DFT results

At the r2SCAN level, NbMo3N4 (P2/m) (-0.5% uniaxial strain along [001]) shows a volume per atom of 10.2 A^3/atom. According to RPBE, BaFe₂PbO₆ (P4/mmm) (-2.4% biaxial strain parallel to (001)) has a magnetization M of 0.70 μ_B/atom. At the PET-OMat-S (machine-learned potential) level, cubic double perovskite Ba₂CaOsO₆ (under 6 GPa pressure) shows a volume per atom of 14.4 A^3/atom. In the lab, Ba2CaOsO6 (Fm-3m) at ambient pressure shows a volume of 14.60 Å³/atom (diffraction). At the PET-MAD-S 1.6 (machine-learned potential) level, CdZnS2 (P-4m2) (-4.5% biaxial strain in the (001) plane) shows a volume per atom of 21.5 A^3/atom. At the PBE level, Ag₉InSnBi (P3m1) (+2% biaxial strain parallel to (0001)) shows a D(E) averaged from about 0.4 eV below to about 0.4 eV above E_F of 0.341 states/eV per atom, a strain energy of 3.854 meV atom⁻¹ and a mean in-plane normal stress in the tension-positive convention of 1.621 GPa. According to r2SCAN, HfNb₂Mo₃N₆ (P3m1) (under uniaxial strain of -1.5% in the [11̄00] direction) has a mean transverse strain ε_trans of 0.402 %. According to rev-vdW-DF2, Ge₂Al₂Te₅ (P3̄m1) has a formation energy of -0.24 eV atom⁻¹. According to r2SCAN, Sr₂NiF₆ (Cmce) has a highest spin moment of any atom of 1.770 Bohr magnetons. At the PBEsol level, ZrO2 (Pca21) (+1% biaxial strain in the (100) plane) shows a theoretical VBM–CBM gap of 3.75 eV. In experiments on unstrained ZrO2 (phase not stated), the band gap is 5.8 eV. At the PET-OMat-S (machine-learned potential) level, PbSe (Cmcm) (remark: doubtful: it includes the strain energy of another functional's geometry) shows a total energy with respect to the NaCl-type structure of 49.96 meV atom⁻¹. According to PBE, a two-dimensional crystal of PtSSe (remark: doubtful) has an IP of 6.32 eV. According to PBE, ordered Ta₁.₅Nb₁.₅CN₂ (Pm) has a volume per atom of 11.8 A^3/atom. According to r2SCAN, TaVMoO₈ (Cm) has a unit-cell parameter a of 19.92 Å, a lattice parameter b of 3.742 Å, a lattice parameter c of 3.943 Å, a density of 5.152 g/cm^3, an average nearest-neighbor distance of 1.788 Å and a conventional unit cell angle β of 90.36 deg. At the r2SCAN level, CaZnO₂ (P6̄m2) shows an electron effective mass of 0.24 m0. At the PET-OMat-S (machine-learned potential) level, TaTiS₂Se₂ (P6̄m2) (remark: doubtful: it includes the strain energy of another functional's geometry) shows a formation energy of -0.99 eV atom⁻¹. At the GW (G₀W₀@PBEsol) level, ordered GaSe₀.₅S₀.₅ (P6̄m2) shows a theoretical VBM–CBM gap of 2.01 eV. According to LDA, ZrMoRu₂N₂ (P4mm) has a unit-cell parameter a of 2.964 Å, a lattice parameter c of 8.395 Å, a density of 9.395 g/cm^3 and an average nearest-neighbor distance of 2.052 Å. According to r2SCAN, Hf₂ZrSiSe₈ (Cm) has a theoretical VBM–CBM gap of 0.85 eV. According to PBEsol, a two-dimensional crystal of Bi₂InSbTe₆ (remark: doubtful) has an IP of 5.37 eV. At the MACE-MPA-0 (machine-learned potential) level, AgMg₃ (P6₃/mmc) shows a formation energy of -0.12 eV atom⁻¹. According to r2SCAN, ScAlN2 (P3m1) (remark: doubtful) has an electron effective mass of 0.79 m0. At the PBE level, VHfNbO₆ (Cm) shows a density of 6.167 g/cm^3, an average nearest-neighbor distance of 1.987 Å, a unit-cell parameter a of 14.64 Å, a lattice parameter b of 3.142 Å, a lattice parameter c of 4.900 Å and a conventional unit cell angle β of 90.79 deg. At the MS2 level, YTaAg₃Ga₃ (P4̄m2) shows a theoretical VBM–CBM gap of 0.00 eV. At the LDA level, ordered Ta₀.₂₅Nb₀.₇₅N (P3m1) (under 3 GPa pressure) shows a unit-cell parameter a of 2.933 Å, a lattice parameter c of 11.12 Å, a density of 10.34 g/cm^3, an average nearest-neighbor distance of 2.175 Å, a shortest center-to-vertex distance in the Nb coordination polyhedron of 2.166 Å and a d_max from Nb to its first coordination shell of 2.240 Å.